FeC<sub>2</sub>N<sub>2</sub>S<sub>2</sub> in P-1, biaxially strained by +1.6% in the (001) plane / rVV10 / volume: 16 Å³/atom [measured: unstrained FeC2N2S2 (C2/m): volume 16.92 Å³/atom (10 K, diffraction)]
O3-NaCrO2 in R-3m / PBEsol / volume: 10 Å³/atom
Al<sub>3</sub>GaTe<sub>4</sub> in I422 / PET-MAD-S 1.6 (machine-learned potential) / volume: 29 Å³/atom
BaCd<sub>2</sub>Sb<sub>2</sub> in P-3m1 / r²SCAN / volume: 33 Å³/atom
Nb2O5 in Pmmn / PBE / volume: 14 Å³/atom [measured: Nb2O5 (C2/c): volume 11.91 Å³/atom (diffraction)]
NaAu<sub>3</sub>S<sub>2</sub> in C2/m, external pressure of 6 GPa / r²SCAN / volume: 20 Å³/atom
LaMn<sub>2</sub>C in P6<sub>2</sub>22 / PBE / volume: 15 Å³/atom
Rh2O3(II)-type Al<sub>2</sub>O<sub>3</sub> / MACE-MPA-0 (machine-learned potential) / volume: 9 Å³/atom [measured: Al2O3 (R-3c): volume 8.47 Å³/atom (diffraction)]
Lu<sub>2</sub>Mn<sub>2</sub>BiO<sub>7</sub> in Cmc2<sub>1</sub> / PBE+U / volume: 13 Å³/atom
La2VMoN4 in P-6m2 / PET-MAD-S 1.6 (machine-learned potential) / volume: 12 Å³/atom
Ge<sub>3</sub>Sn<sub>3</sub>Si<sub>2</sub> in Cm / GFN1-xTB (tight binding) / volume: 28 Å³/atom
Ta<sub>3</sub>Al<sub>3</sub>C<sub>5</sub> in P6<sub>3</sub>/mmc, uniaxial [1-100] strain of -1% / MACE-MPA-0 (machine-learned potential) / volume: 11 Å³/atom
Pb<sub>5</sub>SnS<sub>4</sub>Se<sub>2</sub> in C2/m, uniaxial [010] strain of +1.5% / PET-OMAD-S (machine-learned potential) / volume: 26 Å³/atom
La<sub>2</sub>S<sub>3</sub> in Pnma, biaxially strained by +1% in the (001) plane / LDA / volume: 24 Å³/atom [measured: unstrained La2S3 (Pnma): volume 25.78 Å³/atom (diffraction)]
CdZn<sub>2</sub>S<sub>2</sub>Se in I-4m2 / PBEsol / volume: 22 Å³/atom
rutile HfO<sub>2</sub> / PET-MAD-S 1.6 (machine-learned potential) / volume: 13 Å³/atom [measured: HfO2 (P21/c): volume 11.53 Å³/atom (diffraction)]
Li<sub>6</sub>CTe in P-6m2 / LDA / volume: 15 Å³/atom
Pb<sub>3</sub>SnTe<sub>4</sub> in P4/mmm, biaxially strained by -1.2% in the (001) plane / AM05 / volume: 33 Å³/atom
AlB<sub>3</sub>N<sub>4</sub> in Imm2 / PET-MAD-S 1.6+D3(BJ) (machine-learned potential) / volume: 10 Å³/atom
tetragonal rutile SnO<sub>2</sub>, external pressure of 4 GPa / rigid-ion Morse (force field) / volume: 12 Å³/atom [measured: SnO2 (P42/mnm) at ambient pressure: volume 11.91 Å³/atom (diffraction)]
HfSnSSe3 in P3m1, -1.5% biaxial strain in the (0001) plane / PET-OMAD-S+D3(BJ) (machine-learned potential) / volume: 22 Å³/atom
LiPO<sub>3</sub> in R-3c / LDA / volume: 10 Å³/atom [measured: LiPO3 (P21/c): volume 11.91 Å³/atom (diffraction)]
W<sub>4</sub>S<sub>3</sub>Se<sub>4</sub>Te in P3m1, external pressure of 1 GPa / PET-OMat-S+D3(BJ) (machine-learned potential) / volume: 19 Å³/atom
LaYSc2O6 in P3m1 / MACE-MPA-0 (machine-learned potential) / volume: 13 Å³/atom
Hf<sub>2</sub>ZrNbO<sub>8</sub> in P-4m2 / PBEsol / volume: 11 Å³/atom
NaScF<sub>4</sub> in P-6, biaxially strained by +1% in the (11-20) plane / PET-OMat-S (machine-learned potential) / volume: 11 Å³/atom [measured: unstrained NaScF4 (P31): volume 12.50 Å³/atom (293 K, diffraction)]
NbWMo2S8 in P3m1 / PBE+D3(BJ) / volume: 18 Å³/atom
BaPbO2S in P4/mmm / MACE-MPA-0 (machine-learned potential) / volume: 20 Å³/atom
GeSiO<sub>4</sub> in I-4m2 / rigid-ion Morse (force field) / volume: 10 Å³/atom
paraelectric LiTaO<sub>3</sub>, external pressure of 8 GPa / PET-MAD-S 1.6 (machine-learned potential) / volume: 10 Å³/atom [measured: LiTaO3 (R3c) at ambient pressure: volume 10.56 Å³/atom (diffraction)]
Cd2SeTe in P3m1, +2.25% biaxial strain in the (0001) plane / bond-order (force field) / volume: 32 Å³/atom
wurtzite CuH, biaxially strained by +2% in the (10-10) plane / PBE / volume: 8 Å³/atom [measured: unstrained CuH (P63mc): volume 8.36 Å³/atom (diffraction)]